Simulation summary

We ran r2SCAN+D3 on Cs2ZnSn3Se8 (P212121) and found that its formation energy is -0.80 eV per atom. When magnesium dibromide (#164) is calculated with PET-OMATPES (a learned potential that was trained on r2SCAN), at its own relaxed structure and not DFT's, the atomic volume is 27.8 Å³ per atom. We ran PET-OMat, Reuss's bound at 300 K, on a structure that the potential relaxed and DFT didn't on RhSb3 (Im-3) and found that its bulk modulus B is 87 GPa. In the lab, RhSb3 (Im-3) shows a bulk modulus of 95 GPa (skutterudite, powder, 298 K, Birch fit below 10 GPa, B0' fixed at 6, high-pressure XRD). When aluminium nitride (#216) is calculated with r2SCAN0, the calculated VBM–CBM gap is 5.72 eV. When AlN (F-43m) is measured, the band gap is 5.34 eV (zincblende). When huntite-type yttrium aluminium borate is calculated with LDA, Reuss's bound, as under hydrostatic pressure, the bulk modulus B is 200 GPa. When cobalt triantimonide (#204) is calculated with PBEsol, Reuss's bound at 300 K, on the crystal relaxed again in that, the bulk modulus B is 93 GPa. As measured, it has a bulk modulus of 90 GPa (skutterudite, 298 K, 99% dense). When V2AlC MAX phase (P63/mmc) is calculated with vdW-DF3-opt2, the unit cell dimension a is 2.891 Å and the lattice parameter c is 13.058 Å. Experiment gives V2AlC (P63/mmc) a = 2.91, c = 13.1 Å (MAX phase, single crystal). When scandium(III) fluoride (#221) is calculated with rev-vdW-DF2, the atomic volume is 16.5 Å³ per atom. In the lab, it shows a volume of 16.15 Å³/atom (300 K, diffraction). We ran GGA-PBE on rocksalt silver monobromide (#225) and found that its highest zone-centre mode frequency (LO/TO splitting included) is 115 cm^-1 and its νLO(Γ) is 115 cm^-1. In the lab, it shows a zone-centre LO phonon of 138 cm⁻¹ (NaCl type). When tantalum(V) chloride (#12) is calculated with SCAN, the calculated VBM–CBM gap is 3.08 eV. When KNbO3 (Pm-3m) is calculated with rVV10, the atomic volume is 13.2 Å³ per atom. When KNbO3 (P4mm) is measured, the volume is 12.98 Å³/atom (diffraction). We ran r²SCAN on KTP-type thallium titanyl phosphate (geometry optimized at the r²SCAN-D4 level) and found that its optical permittivity ε_opt is 4.20.